Simulation summary

DFT (PBE) predicts that TaWMo2P4 in P-6m2 has an atomic volume of 18.3 Å3/atom.
r2SCAN+rVV10 gives GeBi2S2Te2 in R3m a CBM effective mass of 0.19 mₑ.
Measurements on Ni (Fm-3m) find a bulk modulus of 190 GPa (adiabatic). DFT-LDA predicts that Ni in Fm-3m has a bulk modulus K of 252 GPa.
DFT (r2SCAN) gives KAlRu2O6 in Imm2 (remark: doubtful: the average over energy may be far from the value at the Fermi level itself, and can even change the other way) a mean density of states in a window of roughly ±0.2 eV centred on EF of 0.577 states/eV per atom.
rVV10 predicts that NiAs-type TiAs in P63/mmc has a mean density of states in a window of roughly ±0.2 eV centred on EF of 0.860 states/eV per atom and a mean magnitude of the group velocity on the Fermi surface of 2.549 10⁵ m/s.
DFT (PBE) gives an isolated sheet of As4Se3S3 (+2% uniaxial strain along the shortest lattice vector) (remark: doubtful) a mh* (harmonic average over directions) of 1.393 mₑ.
DFT (PBEsol) gives Ir2CoNiAl4 in P4/mmm a net magnetization of 0.04 μB/atom.
PBE+U gives LuEu2Ge3 in Fddd a largest atomic spin magnetic moment of 6.750 Bohr magnetons.
When ZrC (Fm-3m) is measured, the bulk modulus is 226 GPa (initial value from lattice parameter compression, shock-based marker pressure scale, high-pressure X-ray diffraction). DFT (PBE) predicts that rock-salt ZrC in Fm-3m has a bulk modulus K of 222 GPa.
PBE+D3(BJ) gives Nb3MoS7Se in P3m1 ((0001)-plane biaxial strain: +0.5%) an atomic volume of 18.8 Å3/atom.
When Ni2CuSn (Fm-3m) is measured, a = 5.932 Å (diffraction). DFT (PBEsol) predicts that L21 Ni2CuSn has a lattice parameter a of 5.897 Å, a density ρ of 9.703 g/cm^3 and a mean distance to the closest neighbouring atom of 2.554 Å.
GFN1-xTB (tight binding) gives TaW2MoS8 in Pmm2 (-2% [100] uniaxial strain) an atomic volume of 16.7 Å3/atom.
DFT (r2SCAN) predicts that SbTaF8 in P2/m has a mh* (harmonic average over directions) of 1.346 mₑ.
MACE-MPA-0 (machine-learned potential) predicts that CoAg in P-3m1 (remark: without LO-TO splitting) has a highest-frequency Γ mode without LO–TO splitting of 228 1/cm.
HSE03 gives ScInN2 in R-3m (-1.5% [0001] uniaxial strain) a calculated lowest direct bandgap of 3.607 eV.
DFT-LDA predicts that AgIn in Pm ((001)-plane biaxial strain: +1.6%) has a calculated bandgap of 0.00 eV.
DFT (PBEsol) gives MgZnSiO4 in I212121 (under +4.5% shear between [010] and [100]) (remark: doubtful) a mh* (harmonic average over directions) of 2.977 mₑ.
DFT (PBE) predicts that TiNiCoAl in P4mm (at the lattice parameters of TiRhCoAl) has a net magnetization of 0.25 μB/atom.
DFT (PBEsol) predicts that ZrTiAs2 in P3m1 (P3m1 order with 32% unlike pairs) has an atomic volume of 18.4 Å3/atom.
LAK gives CsBaClBr2 in P4/mmm a CBM effective mass of 0.43 mₑ.
When AlIn3P4 (alloy, P63mc) is measured, the band gap is 2.05 eV (nanostructure, 300 K, cathodoluminescence). GW (G₀W₀@PBEsol) predicts that AlIn3P4 in P-43m (+2% uniaxial strain along [110], other dimensions held) has a calculated bandgap of 1.60 eV.
rev-vdW-DF2 gives Pb2ZrTiO6 in P4mm ((100)-plane biaxial strain: -1%) a calculated bandgap of 2.43 eV.
PET-OMat-S (machine-learned potential) gives HgCdSeTe in P4/mmm (remark: without LO-TO splitting) a highest-frequency Γ mode without LO–TO splitting of 124 1/cm.
PET-OMAD-S (machine-learned potential) predicts that Ga2AlN3 in Cm (-4.5% biaxial strain in (100), no Poisson relaxation) has an E_strain of 67.53 meV/atom and a direction-averaged in-plane stress σip (positive for tension) of -23.82 GPa.